Computed values

compound  symmetry  method  result  lab value
hexagonal TaSiC2  P63mc  PET-MAD-S 1.6 (machine-learned potential)  Voigt–Reuss–Hill shear modulus 92.95 GPa; Young's modulus (Voigt–Reuss–Hill average) 242.5 GPa; elastic tensor component C11 351.9 GPa; elastic tensor component C12 94.15 GPa; elastic tensor component C13 161.4 GPa; elastic tensor component C33 323.6 GPa  -
orthorhombic ordered Ta0.5Nb0.5C  Imm2  SevenNet-0 (machine-learned potential)  Voigt–Reuss–Hill shear modulus 109.7 GPa; Young's modulus (Voigt–Reuss–Hill average) 288.4 GPa; Hill-averaged Poisson ratio 0.315; longitudinal wave speed c_L in a polycrystal 6.209 km/s; aggregate shear-wave velocity V_S 3.227 km/s; Θ_D (elastic) 473.1 K  -
rhombohedral TiMg2SiO6  R3  rigid-ion Morse (force field)  Voigt–Reuss–Hill shear modulus 79.07 GPa; Young's modulus (Voigt–Reuss–Hill average) 206.5 GPa; elastic tensor component C11 347.4 GPa; elastic tensor component C12 148.1 GPa; elastic tensor component C13 80.38 GPa; elastic tensor component C33 299.0 GPa  -
CoIr2Si6  I4/mmm  PET-OMat-S (machine-learned potential)  Voigt–Reuss–Hill shear modulus 36.94 GPa; Young's modulus (Voigt–Reuss–Hill average) 103.0 GPa; elastic tensor component C11 220.6 GPa; elastic tensor component C12 99.13 GPa; elastic tensor component C13 159.8 GPa; elastic tensor component C33 215.3 GPa  -
In4Sb3P  P-43m  DFT (r2SCAN)  Voigt–Reuss–Hill shear modulus 23.61 GPa; Young's modulus (Voigt–Reuss–Hill average) 60.79 GPa; elastic tensor component C11 69.26 GPa; elastic tensor component C12 36.83 GPa; elastic tensor component C44 30.37 GPa; Hill-averaged Poisson ratio 0.287  -
cubic ordered Ba0.5Sr0.5NbO3  Fm-3m  MACE-MPA-0 (machine-learned potential)  Voigt–Reuss–Hill shear modulus 72.62 GPa; Young's modulus (Voigt–Reuss–Hill average) 189.6 GPa; elastic tensor component C11 308.6 GPa; elastic tensor component C12 89.49 GPa; elastic tensor component C44 54.83 GPa; Hill-averaged Poisson ratio 0.306  -
rhombohedral ordered In0.5AlGa0.5S3  R3  MACE-MPA-0 (machine-learned potential)  Voigt–Reuss–Hill shear modulus 33.50 GPa; Young's modulus (Voigt–Reuss–Hill average) 88.98 GPa; elastic tensor component C11 142.6 GPa; elastic tensor component C12 72.73 GPa; elastic tensor component C13 50.57 GPa; elastic tensor component C33 144.2 GPa  -
monoclinic HfTiCN  Cm  PET-MAD-S 1.6 (machine-learned potential)  Voigt–Reuss–Hill shear modulus 168.4 GPa; Young's modulus (Voigt–Reuss–Hill average) 405.7 GPa; Hill-averaged Poisson ratio 0.205; longitudinal wave speed c_L in a polycrystal 6.906 km/s; aggregate shear-wave velocity V_S 4.208 km/s; Θ_D (elastic) 621.9 K  HfTiCN (alloy, Fm-3m): Poisson's ratio 0.21 (sound velocity)
Cd2MnZnS4  Cm  MACE-MPA-0 (machine-learned potential)  Voigt–Reuss–Hill shear modulus 17.88 GPa; Young's modulus (Voigt–Reuss–Hill average) 48.32 GPa; Hill-averaged Poisson ratio 0.351; longitudinal wave speed c_L in a polycrystal 4.329 km/s; aggregate shear-wave velocity V_S 2.072 km/s; Θ_D (elastic) 241.9 K  -
wurtzite InP  P63mc  DFT-PBE  Voigt–Reuss–Hill shear modulus 31.33 GPa; Young's modulus (Voigt–Reuss–Hill average) 80.09 GPa; elastic tensor component C11 105.5 GPa; elastic tensor component C12 42.68 GPa; elastic tensor component C13 30.98 GPa  InP (F-43m): shear modulus 34 GPa, Young's modulus 89 GPa
cubic AlHf3C  Pm-3m  SevenNet-0 (machine-learned potential)  Voigt–Reuss–Hill shear modulus 45.23 GPa; Young's modulus (Voigt–Reuss–Hill average) 121.6 GPa; elastic tensor component C11 239.5 GPa; elastic tensor component C12 75.35 GPa; elastic tensor component C44 29.66 GPa; Hill-averaged Poisson ratio 0.344  -
rock-salt MgS  Fm-3m  PET-MAD-S 1.6 (machine-learned potential)  Voigt–Reuss–Hill shear modulus 55.43 GPa; Young's modulus (Voigt–Reuss–Hill average) 135.7 GPa; elastic tensor component C11 153.0 GPa; elastic tensor component C12 46.22 GPa; elastic tensor component C44 56.82 GPa; Hill-averaged Poisson ratio 0.224  -
tetragonal GaRu3  I4/mmm  PET-OMat-S (machine-learned potential)  Voigt–Reuss–Hill shear modulus 66.71 GPa; Young's modulus (Voigt–Reuss–Hill average) 182.8 GPa; elastic tensor component C11 287.6 GPa; elastic tensor component C12 242.1 GPa; elastic tensor component C13 178.8 GPa; elastic tensor component C33 340.4 GPa  -
trigonal InCaAs  P3m1  DFT-PBE  Voigt–Reuss–Hill shear modulus 20.40 GPa; Young's modulus (Voigt–Reuss–Hill average) 51.43 GPa; elastic tensor component C11 71.76 GPa; elastic tensor component C12 23.14 GPa; elastic tensor component C13 22.93 GPa  -
tetragonal Ga3P2As  I-4m2  DFT-PBEsol  Voigt–Reuss–Hill shear modulus 49.63 GPa; Young's modulus (Voigt–Reuss–Hill average) 123.3 GPa; elastic tensor component C11 155.4 GPa; elastic tensor component C12 27.85 GPa; elastic tensor component C13 56.61 GPa  -
Cd2ZnS3  Imm2  PET-OMAD-S+D3(BJ) (machine-learned potential)  Voigt–Reuss–Hill shear modulus 20.70 GPa; Young's modulus (Voigt–Reuss–Hill average) 56.49 GPa; Hill-averaged Poisson ratio 0.365; longitudinal wave speed c_L in a polycrystal 4.481 km/s; aggregate shear-wave velocity V_S 2.068 km/s; Θ_D (elastic) 247.2 K  -